Simulation summary

* Ba3Sr2SnS6 (C2): LDA computed band-gap energy 1.84 eV
* TiNbIn (I4mm), in the unit cell of HfNbIn: r2SCAN+SOC computed band-gap energy 0.00 eV
* RuAl4 (P-6m2), on the lattice of AgAl4: PBEsol computed band-gap energy 0.00 eV
* Ti3C2Ge (P63/mmc): PBEsol+DMFT computed band-gap energy 0.00 eV; vs expt.: band gap 0 eV (MAX phase, a metal, no gap)
* zinc-blende SiGe (F-43m), +0.5% biaxial strain in the (111) plane: HSEsol computed band-gap energy 1.02 eV; vs expt.: Si0.5Ge0.5 (alloy, amorphous): optical gap 1.45 eV (film, hydrogenated a-Si,Ge:H, about 50 at.% Ge, glow discharge, Tauc plot)
* TaRu7 (P-6m2): HSE06 computed band-gap energy 0.00 eV
* Ta2Nb7 (C2/m), (100) biaxial strain, ε = +1%: r2SCAN+SOC computed band-gap energy 0.00 eV
* MgCd7Te8 (P3m1): evGW0@PBEsol computed band-gap energy 1.46 eV
* Mg4AuGa (I422): HSE06 computed band-gap energy 0.00 eV
* Rb3K3OTe2 (Fmm2): WC computed band-gap energy 1.37 eV
* gallium selenide (P63/mmc), in the unit cell of GaS: GW (G₀W₀@r2SCAN) computed band-gap energy 1.94 eV; vs expt.: unstrained GaSe (P63/mmc): band gap 2.01 eV (295 K, photoluminescence peak)
* NiB (Cmcm): HSEsol computed band-gap energy 0.00 eV; vs expt.: band gap 0 eV (metallic, no gap)
* Sc2Co2MnFeGe4 (C222): PBEsol+SOC (remark: not the ground state) computed band-gap energy 0.00 eV
* HgIn2Se2Te2 (C2): evGW0@r2SCAN computed band-gap energy 1.35 eV
* kesterite-type Ag2ZnGeSe4: HISS+SOC computed band-gap energy 1.60 eV
* Ba2Ag5SbSe5S (Cm): r2SCAN+rVV10 computed band-gap energy 0.95 eV
* IrRu (C2/m): HSE06 computed band-gap energy 0.00 eV
* Cs2VI3F (Immm), +3% uniaxial strain along [010], other dimensions held: MS1 computed band-gap energy 1.26 eV
* In3Sn (I4/mmm): HSE06 (remark: doubtful: it relaxed to a cell whose proportions differ from the given one's by over 8%) computed band-gap energy 0.00 eV
* Sn7Ge (Cm), under 4 GPa: HSE06 computed band-gap energy 0.00 eV
* Hf2Ti2C (P-3m1), in the unit cell of Hf2Ti2O: PBEsol+DMFT computed band-gap energy 0.00 eV
* Na2YBiO4 (P2/m): optB86b-vdW computed band-gap energy 2.25 eV
* Rb2PbSb2 (Ibam): HSE06 computed band-gap energy 0.86 eV
* calcium metaniobate (C2/m): HSE06 computed band-gap energy 5.27 eV